DFT (r2SCAN) gives Au2Al2SSe3 (No. 5) a transverse speed of sound in a polycrystal of 1.566 km/s and an elastic Debye temperature of 181.3 K.
hybrid DFT (HSE06) predicts that cubic CaSiO3 perovskite (No. 221) (biaxially strained by +3% in the (110) plane) has a calculated band gap of 5.0 eV.
DFT (r2SCAN) predicts that Pb2AlTaO6 (No. 225) (biaxially strained by -1% in the (001) plane) has an energy relative to the unstrained cell of 2.604 meV/atom and a mean in-plane stress, positive in tension of -3.263 GPa.
hybrid DFT (HSE06) predicts that KGaTe2 (No. 140) has a calculated band gap of 1.5 eV.
DFT (r2SCAN) predicts that NiPt (No. 166) (biaxially strained by +0.75% in the (10-10) plane) has a strain normal to the (10-10) plane of -0.590 %.
Stillinger-Weber (force field) predicts that CdHgZn6S8 (No. 156) has a lowest optical phonon at the zone centre (negative if imaginary) of 27.70 cm⁻¹.
DFT-PBEsol predicts that PNO (No. 9) (biaxially strained by +1.5% in the (001) plane) has a lowest optical phonon at the zone centre (negative if imaginary) of 200.8 cm⁻¹, a mean lattice thermal conductivity at 300 K of 37.68 W/(m K) and a mean lattice thermal conductivity at 300 K with a single isotope of each element of 37.71 W/(m K).
rev-vdW-DF2 gives Ge6Se2Te3S (No. 5) (in the Sn6Se2Te3S lattice) a calculated band gap of 0.5 eV.
DFT (r2SCAN) gives PtB (No. 12) a density of states within about 0.4 eV of the Fermi level of 0.262 states/eV per atom.
r2SCAN+D4+SOC predicts that Na3Sr3AsSb2 (No. 189) has a volume of 30 Å³/atom.
DFT (r2SCAN) predicts that Fe3InSn2 (No. 191) (remark: not the ground state; doubtful) has a lowest optical phonon at the zone centre (negative if imaginary) of 78.98 cm⁻¹.
DFT-PBEsol gives In2Al (No. 12) a volume of 23 Å³/atom.
DFT-PBEsol gives Ca2LaCu (P4mm) a phonon-limited resistivity at 300 K of 115 μΩ cm.
BEEF-vdW predicts that YGa (No. 63) has a volume of 24 Å³/atom. In experiments on it, the volume is 23.79 Å³/atom (diffraction).
hybrid DFT (HSE06) gives Rb4ZnP2 (No. 166) a calculated smallest direct gap of 1.521 eV, a hole mass (harmonic mean over directions) of 1.942 m_e, a shear modulus (Hill average) of 7.32 GPa, a Young's modulus (Hill average) of 19.00 GPa, an elastic constant C11 of 27.63 GPa and an elastic constant C12 of 10.11 GPa.
DFT (r2SCAN) predicts that CaAg2Se2 (P-3m1) has a hole mass (harmonic mean over directions) of 0.631 m_e, a shear modulus (Hill average) of 24.33 GPa, a Young's modulus (Hill average) of 63.94 GPa, an elastic constant C11 of 90.93 GPa and an elastic constant C12 of 43.32 GPa.
DFT-PBEsol predicts that Cs2YLuS4 (No. 164) has a lowest optical phonon at the zone centre (negative if imaginary) of 40.29 cm⁻¹, a mean electronic relative permittivity of 5.342, a long-wavelength refractive index (mean over directions) of 2.311 and a birefringence (extraordinary less ordinary index) of -0.138.
DFT (r2SCAN) predicts that Hf3ZrCN3 (No. 47) has an energy of formation of -1.8 eV/atom.
r2SCANh predicts that Cd2MnS3 (No. 186) (in the Cd2ZnS3 lattice) has a net moment of 0.8 μB/atom.
hybrid DFT (HSE06) gives MnPd2In (No. 225) (pressure: 2.5 GPa) a volume of 16 Å³/atom.
Hartree-Fock gives CdZnAl2In2O8 (No. 8) (remark: doubtful: this method may have relaxed the cell to another structure than the given one) a volume of 12 Å³/atom.
hybrid DFT (HSE06) gives HgP2 (No. 194) (remark: doubtful: it relaxed to a cell whose proportions differ from the given one's by over 8%) a volume of 24 Å³/atom.
PET-OMAD-S (machine-learned potential) gives Si (No. 11) (pressure: 6 GPa) a volume of 19 Å³/atom. When Si (Fd-3m) at ambient pressure is measured, the volume is 20.02 Å³/atom (diffraction).
DFT (r2SCAN) predicts that ordered PtSi0.25Ge0.75 (No. 25) (in the Sn4SiGe3 lattice) (remark: without LO-TO splitting) has a top optical phonon of 268 cm-1.